At the GGA-PBEsol level, ZrO2 (P42/nmc) (-2.25% uniaxial strain along [110]) shows a cell parameter a of 3.558 Å, a lattice parameter c of 5.200 Å, a ρ_calc of 6.221 g/cc, a mean nearest-neighbor separation of 2.068 Å, a d_min(Zr–first shell) of 2.068 Å and a longest Zr bond length in the first coordination shell of 2.068 Å. Experiment gives unstrained ZrO2 (tetragonal, P42/nmc) a = 5.11 Å (face-centred fluorite-type cell) and a density of 6.1 g/cm³ (theoretical density). At the GGA-PBE level, PbCaZrNbO6 (F-43m) shows a ΔE_f of -2.53 eV/atom. According to GGA-PBEsol, BaPbTiSnO6 (P42/mmc) has a ΔE_f of -2.42 eV/atom. At the GGA-PBEsol level, EuGe2-type calcium disilicide shows a frequency of the lowest Γ-point optical mode (negative values denote imaginary frequencies) of 186.9 cm-1. At the GGA-PBEsol level, an ultrathin sheet of BiSbSe3 (remark: without LO-TO splitting) shows a highest-frequency Γ mode without LO–TO splitting of 201 cm-1. According to PET-OMat-S (machine-learned potential), GaIn5N6 (P-6m2) has a bulk modulus of 127 GPa. At the SevenNet-0+D3(BJ) (machine-learned potential) level, HfZrGeTiO8 (I-4) (on the lattice of HfZrGeSiO8) shows a bulk modulus of 257 GPa. According to GGA-PBEsol, HfGeO4 (P4/mmm) (remark: without LO-TO splitting) has a highest-frequency Γ mode without LO–TO splitting of 685 cm-1. According to GGA-PBE, NaLiB2O4 (I-4) (at 3 GPa) has a calculated direct band gap of 6.955 eV. At the r²SCAN level, SiO2 (P6422) (-0.8% biaxial strain in the (0001) plane) (remark: doubtful) shows a m_h* (harmonic average over directions) of 2.900 m₀. According to PET-OMat-S (machine-learned potential), Ge2SeTe (Cm) (Cm order with 50% unlike pairs) has a cell volume per atom of 26.2 Å³/atom. According to MACE-MPA-0 (machine-learned potential), ScNiSb (F-43m) (on the lattice of ScPtSb) (remark: without LO-TO splitting) has a highest-frequency Γ mode without LO–TO splitting of 174 cm-1. At the DFT-LDA level, Nb3MoS7Se (P3m1) (+1.5% biaxial strain in the (0001) plane, other dimensions held) shows a strain energy per atom of 6.436 meV per atom and a half-trace of the in-plane stress tensor (compression negative) of 3.624 GPa. According to GGA-PBEsol, CrTiNbN3 (P3m1) (-1% biaxial strain in the (11-20) plane) has a DOS near E_F (about ±0.2 eV) of 0.403 states/eV per atom, a degree of spin polarisation around E_F of -7.22 %, a largest local spin magnetic moment μ_spin of 2.162 Bohr magnetons, a strain energy per atom of 3.526 meV per atom and a half-trace of the in-plane stress tensor (compression negative) of -5.840 GPa. According to GGA-PBEsol, SiC (P63/mmc) has a ΔE_f of 0.44 eV/atom. In the lab, SiC (phase not stated) shows a formation enthalpy of -65.3 kJ/mol (298 K). According to HSE06@PBE, CsAg3O2 (P-3m1) (+0.8% biaxial strain in the (0001) plane) has a calculated bandgap of 2.55 eV. According to HSE06@PBE, RbNaGeAs2 (Ima2) (on the lattice of KNaGeAs2) has a calculated direct band gap of 1.453 eV. According to rev-vdW-DF2, δ-MoN (P63mc) (+1.5% biaxial strain in the (0001) plane, other dimensions held) has a calculated bandgap of 0.00 eV. When unstrained MoN (hexagonal, ordered, P63mc) is measured, the band gap is 0 eV (a metal, no gap). At the GGA-PBE level, LaLuY2O6 (P3m1) (-1.5% biaxial strain in the (0001) plane) shows a cell volume per atom of 13.9 Å³/atom. At the r²SCAN level, Ir5Ni3Ge4 (Pmm2) (at 6 GPa) shows a cell volume per atom of 13.2 Å³/atom. According to rev-vdW-DF2, Ge2ScGaTe5 (R3m) has a ΔE_f of -0.42 eV/atom. According to rVV10, tungsten monophosphide (P-6m2) (+1% uniaxial strain along [11-20]) has a calculated bandgap of 0.00 eV. As measured, unstrained WP (Pnma) has a band gap of 0 eV (a metal, no gap). According to r²SCAN, NbSiC2 (P3m1) (+1.2% uniaxial strain along [0001]) has a cell parameter a of 3.198 Å, a lattice parameter c of 16.65 Å, a ρ_calc of 4.898 g/cc, a mean nearest-neighbor separation of 1.974 Å, a d_min(C–first shell) of 1.900 Å and a longest C bond length in the first coordination shell of 2.201 Å. At the GGA-PBE level, Fe5CoB6 (Amm2) (+3.6% biaxial strain in the (100) plane) shows a DOS near E_F (about ±0.4 eV) of 0.732 states/eV per atom, a degree of spin polarisation around E_F of -41.56 %, a largest local spin magnetic moment μ_spin of 1.670 Bohr magnetons and a half-trace of the in-plane stress tensor (compression negative) of 11.93 GPa.